Calculated properties

AsBiMo (Cmc21, no. 36) by DFT-r2SCAN => formation energy per atom 0.2 eV per atom
AgGaNi2 (P4/mmm, no. 123) by DFT-HSE06 (remark: without LO-TO splitting) => highest optical phonon frequency at Γ 250 cm^-1
ZnO2 (zinc peroxide) (Pa-3, no. 205), -4.5% isotropic strain within the (001) plane by DFT-HSE06 => calculated electronic band gap 4.3 eV; vs experimental value: ZnO2 (Pa-3): band gap 4.6 eV (nanostructure, optical absorption)
Mo3NbS2Se6 (P3m1, no. 156) by HSE06+D3(BJ) => formation energy per atom -0.9 eV per atom
ordered LiIn0.5Al0.5Se2 (I-4, no. 82) by DFT-HSE06 => calculated electronic band gap 3.2 eV
AlTiY (P4/nmm, no. 129) by DFT-HSE06 => calculated electronic band gap 0.0 eV
cesium silver indium chloride double perovskite (Fm-3m, no. 225), same cell size and shape as Cs2AgBiCl6 by DFT-PBEsol => ⟨d_NN⟩ 2.830 angstrom, mean distance d_avg of the 6 nearest atoms from the In site 2.569 angstrom
Ga3In2SiY6 (I4mm, no. 107) by SevenNet-l3i5 (machine-learned potential) => atomic volume 24 Å³/atom
Be6S2Se5Zn (R3m, no. 160) by DFT-PBEsol => calculated smallest direct gap 2.693 eV
InGa2BP4 (Pm), on the lattice of InGa2BAs4 by DFT-HSE06 => calculated electronic band gap 0.9 eV
ordered Bi2S1.5Se0.5Te (R3m, no. 160) by rVV10 => atomic volume 30 Å³/atom
Ga2In2NSb3 (P3m1, no. 156) by DFT-r2SCAN (remark: without LO-TO splitting) => highest optical phonon frequency at Γ 508 cm^-1
Ag2Au3In (P-6m2, no. 187) by DFT-PBEsol => atomic volume 18 Å³/atom
HfPtCuIn (F-43m) by DFT-PBEsol => electrical resistivity at 300 K 52 μΩ cm
S3Sc2Y (P-3m1, no. 164) by PET-OMat-S (machine-learned potential) => Hill-averaged shear modulus G_H 38.04 GPa, Hill Young's modulus E_H 100.8 GPa, C11 144.6 GPa, C12 59.02 GPa, C13 83.96 GPa, C33 121.1 GPa
AlCu2Pt (I-4m2, no. 119) by DFT-r2SCAN => θ_D from elastic constants 317.9 K